DFT results

GW (G0W0@HSE06) predicts that BiBa₂SbO₆ in R-3, rhombohedral (+0.5% biaxial strain parallel to (0001)) has an onset of strong absorption (10 per μm) of 4.511 eV, a reflectance at 589 nm of 13.11 %, a refractive index at 589 nm of 2.135, an extinction coefficient at 589 nm of 0.000, a refractive index at 193 nm of 2.321 and an extinction coefficient at 193 nm of 1.053. HSE06 gives Cd₃BeSe₂Te₂ in Pmm2, orthorhombic an onset of strong absorption (10 per μm) of 2.850 eV, a reflectance at 589 nm of 22.96 %, a refractive index at 589 nm of 2.831, an extinction coefficient at 589 nm of 0.149, a refractive index at 193 nm of 1.875 and an extinction coefficient at 193 nm of 2.180. r2SCANh gives CdCa₃S₄ in Pmmm, orthorhombic an onset of strong absorption (10 per μm) of 4.209 eV, a reflectance at 589 nm of 16.24 %, a refractive index at 589 nm of 2.350, an extinction coefficient at 589 nm of 0.000, a refractive index at 193 nm of 2.748 and an extinction coefficient at 193 nm of 1.587. TASK gives Rb2In2As2O in C2/m an onset of strong absorption (10 per μm) of 2.870 eV, a reflectance at 589 nm of 20.66 %, a refractive index at 589 nm of 2.666, an extinction coefficient at 589 nm of 0.035, a refractive index at 193 nm of 1.627 and an extinction coefficient at 193 nm of 2.059. evGW0@PBEsol predicts that Pb3CdSe4 in Amm2 has an onset of strong absorption (10 per μm) of 1.806 eV, a reflectance at 589 nm of 47.13 %, a refractive index at 589 nm of 5.015, a refractive index at 193 nm of 1.033 and an extinction coefficient at 193 nm of 1.793. HSE06 gives Co2CrGaO6 in R3 (+0.8% biaxial strain in the (0001) plane) an onset of strong absorption (10 per μm) of 3.001 eV, a reflectance at 589 nm of 29.54 %, a refractive index at 589 nm of 3.381, an extinction coefficient at 589 nm of 0.000, a refractive index at 193 nm of 2.097 and an extinction coefficient at 193 nm of 1.234. r2SCAN gives Li₂Ge₂S₃ in C2/m, monoclinic an onset of strong absorption (10 per μm) of 1.960 eV, a reflectance at 589 nm of 36.99 %, a refractive index at 589 nm of 3.933, an extinction coefficient at 589 nm of 0.797, a refractive index at 193 nm of 1.666 and an extinction coefficient at 193 nm of 1.663. DD-RSH-CAM gives Ag₂LiCl₃ in Fmmm, orthorhombic an onset of strong absorption (10 per μm) of 6.270 eV, a reflectance at 589 nm of 8.844 %, a refractive index at 589 nm of 1.847, an extinction coefficient at 589 nm of 0.000, a refractive index at 193 nm of 2.454 and an extinction coefficient at 193 nm of 0.284. PBEsol gives Ruddlesden-Popper ZrBa₂O₄ in I4/mmm, tetragonal (+2% uniaxial deformation along [001]) an onset of strong absorption (10 per μm) of 4.142 eV, a reflectance at 589 nm of 14.98 %, a refractive index at 589 nm of 2.263, an extinction coefficient at 589 nm of 0.000, a refractive index at 193 nm of 2.158 and an extinction coefficient at 193 nm of 1.104. PBEsol predicts that Ga₃AlAu₄Zr₄ in P-43m, cubic (remark: doubtful: the k-mesh, or the interpolation on it, may be too coarse) has an onset of strong absorption (10 per μm) of 0.911 eV. MGGAC predicts that YNaSSe in R3m, rhombohedral has an onset of strong absorption (10 per μm) of 3.743 eV, a reflectance at 589 nm of 15.66 %, a refractive index at 589 nm of 2.310, an extinction coefficient at 589 nm of 0.000, a refractive index at 193 nm of 2.643 and an extinction coefficient at 193 nm of 1.220. CAM-B3LYP gives chalcopyrite MgSiAs2 in I-42d an onset of strong absorption (10 per μm) of 5.448 eV, a reflectance at 589 nm of 18.60 %, a refractive index at 589 nm of 2.517, an extinction coefficient at 589 nm of 0.000, a refractive index at 193 nm of 3.461 and an extinction coefficient at 193 nm of 1.582. HSE06 predicts that Al₂CaBaO₅ in Cm, monoclinic has an onset of strong absorption (10 per μm) of 5.499 eV, a reflectance at 589 nm of 9.824 %, a refractive index at 589 nm of 1.913, an extinction coefficient at 589 nm of 0.000, a refractive index at 193 nm of 2.166 and an extinction coefficient at 193 nm of 0.206. r2SCAN gives BaP₃ in P2₁/c, monoclinic an onset of strong absorption (10 per μm) of 2.086 eV, a reflectance at 589 nm of 36.74 %, a refractive index at 589 nm of 4.008, an extinction coefficient at 589 nm of 0.515, a refractive index at 193 nm of 1.894 and an extinction coefficient at 193 nm of 2.046. PBEsol gives antifluorite Mg2Ge in Fm-3m (+2% uniaxial strain along [001]) an onset of strong absorption (10 per μm) of 1.636 eV, a reflectance at 589 nm of 52.70 %, a refractive index at 589 nm of 5.898, an extinction coefficient at 589 nm of 1.516, a refractive index at 193 nm of 0.408 and an extinction coefficient at 193 nm of 2.087. Experiment gives unstrained Mg2Ge (Fm-3m) a refractive index of 3.9 (at 550 nm, approximate value). r2SCAN predicts that SrBF₅ in Pmn2₁, orthorhombic has an onset of strong absorption (10 per μm) of 9.737 eV, a reflectance at 589 nm of 3.253 %, a refractive index at 589 nm of 1.440, an extinction coefficient at 589 nm of 0.000, a refractive index at 193 nm of 1.512 and an extinction coefficient at 193 nm of 0.000. HSE06 predicts that Li₄BaSb₂ in R-3m, rhombohedral (+4.5% [0001]/[11-20] shear strain) has an onset of strong absorption (10 per μm) of 2.038 eV, a reflectance at 589 nm of 36.44 %, a refractive index at 589 nm of 3.921, an extinction coefficient at 589 nm of 0.677, a refractive index at 193 nm of 1.004 and an extinction coefficient at 193 nm of 1.968. mBJ predicts that Al₄Ga₄P₅As₃ in Pmm2, orthorhombic has an onset of strong absorption (10 per μm) of 3.284 eV, a reflectance at 589 nm of 26.24 %, a refractive index at 589 nm of 3.101, an extinction coefficient at 589 nm of 0.001, a refractive index at 193 nm of 1.822 and an extinction coefficient at 193 nm of 2.836. HSE06 gives potassium niobium oxide (KNbO₃) in Pm-3m, cubic (-0.5% uniaxial deformation along [001]) an onset of strong absorption (10 per μm) of 3.732 eV, a reflectance at 589 nm of 15.06 %, a refractive index at 589 nm of 2.268, an extinction coefficient at 589 nm of 0.000 and a refractive index at 193 nm of 2.130. In the lab, unstrained KNbO3 (Amm2) shows a refractive index of 2.3. HSE06 gives Mg2InSbO6 in R3 (-1% uniaxial strain along [0001]) an onset of strong absorption (10 per μm) of 5.210 eV, a reflectance at 589 nm of 8.411 %, a refractive index at 589 nm of 1.817, an extinction coefficient at 589 nm of 0.000, a refractive index at 193 nm of 2.062 and an extinction coefficient at 193 nm of 0.319. r2SCAN+D4 predicts that tetraiodosilane (SiI₄) in I-43m, cubic has an onset of strong absorption (10 per μm) of 3.809 eV, a reflectance at 589 nm of 11.37 %, a refractive index at 589 nm of 2.018, an extinction coefficient at 589 nm of 0.000, a refractive index at 193 nm of 1.569 and an extinction coefficient at 193 nm of 1.411. HSE06 predicts that wurtz-stannite HgAg₂GeS₄ has an onset of strong absorption (10 per μm) of 2.822 eV, a reflectance at 589 nm of 22.79 %, a refractive index at 589 nm of 2.797, an extinction coefficient at 589 nm of 0.272, a refractive index at 193 nm of 2.292 and an extinction coefficient at 193 nm of 1.381. WC predicts that calcium hydride fluoride (CaHF) in P4₂22, tetragonal has an onset of strong absorption (10 per μm) of 3.689 eV, a reflectance at 589 nm of 8.728 %, a refractive index at 589 nm of 1.839, an extinction coefficient at 589 nm of 0.000, a refractive index at 193 nm of 1.668 and an extinction coefficient at 193 nm of 1.051. PBEsol gives TaSrNO₂ in Pmc2₁, orthorhombic an onset of strong absorption (10 per μm) of 2.605 eV, a refractive index at 589 nm of 2.847, an extinction coefficient at 589 nm of 0.316 and a refractive index at 193 nm of 1.689. HSE06 predicts that 2H-silver aluminum oxide (+1.2% biaxial strain parallel to (11-20)) has an onset of strong absorption (10 per μm) of 4.183 eV, a reflectance at 589 nm of 13.29 %, a refractive index at 589 nm of 2.148, an extinction coefficient at 589 nm of 0.000, a refractive index at 193 nm of 1.664 and an extinction coefficient at 193 nm of 1.233. GW (G0W0@PBE) gives tetragonal bismuth oxide bromide an onset of strong absorption (10 per μm) of 4.675 eV, a reflectance at 589 nm of 17.63 %, a refractive index at 589 nm of 2.448, an extinction coefficient at 589 nm of 0.000, a refractive index at 193 nm of 3.007 and an extinction coefficient at 193 nm of 2.357. Experiment gives BiOBr (layered BiOBr, P4/nmm) a refractive index of 2.2 (nanostructure, at 1550 nm, in the basal plane, spectral ellipsometry). r2SCAN predicts that LiSeAsS in Cm, monoclinic (-0.5% biaxial strain parallel to (100)) has an onset of strong absorption (10 per μm) of 0.794 eV, a reflectance at 589 nm of 38.07 %, a refractive index at 589 nm of 2.924, an extinction coefficient at 589 nm of 1.867, a refractive index at 193 nm of 2.111 and an extinction coefficient at 193 nm of 1.410. M08-SO predicts that ZrCdSi₂O₇ in C2, monoclinic has an onset of strong absorption (10 per μm) of 9.309 eV, a reflectance at 589 nm of 5.826 %, a refractive index at 589 nm of 1.636, an extinction coefficient at 589 nm of 0.000, a refractive index at 193 nm of 1.756 and an extinction coefficient at 193 nm of 0.000. HSE06+D3 gives C₅H₃IN₂O₂ in P1, triclinic (external pressure of 4 GPa) an onset of strong absorption (10 per μm) of 2.440 eV, a reflectance at 589 nm of 16.15 %, a refractive index at 589 nm of 2.344, an extinction coefficient at 589 nm of 0.012, a refractive index at 193 nm of 2.002 and an extinction coefficient at 193 nm of 0.496. HSE06 predicts that AgRhGeS4 in Imma has an onset of strong absorption (10 per μm) of 2.166 eV, a reflectance at 589 nm of 36.20 %, a refractive index at 589 nm of 3.982, an extinction coefficient at 589 nm of 0.380, a refractive index at 193 nm of 2.097 and an extinction coefficient at 193 nm of 1.687. r2SCAN gives Al₂In₃AsSb₄ in C2, monoclinic an onset of strong absorption (10 per μm) of 1.855 eV, a reflectance at 589 nm of 44.69 %, a refractive index at 589 nm of 4.612, an extinction coefficient at 589 nm of 1.363, a refractive index at 193 nm of 0.857 and an extinction coefficient at 193 nm of 2.248. r2SCAN gives beryllia (BeO) in P4₂/mnm, tetragonal (+2% biaxial strain parallel to (100)) an onset of strong absorption (10 per μm) of 8.534 eV, a reflectance at 589 nm of 6.353 %, a refractive index at 589 nm of 1.674, an extinction coefficient at 589 nm of 0.000, a refractive index at 193 nm of 1.810 and an extinction coefficient at 193 nm of 0.000. When unstrained BeO (hexagonal, P63mc) is measured, the refractive index is 1.72 (at 589 nm).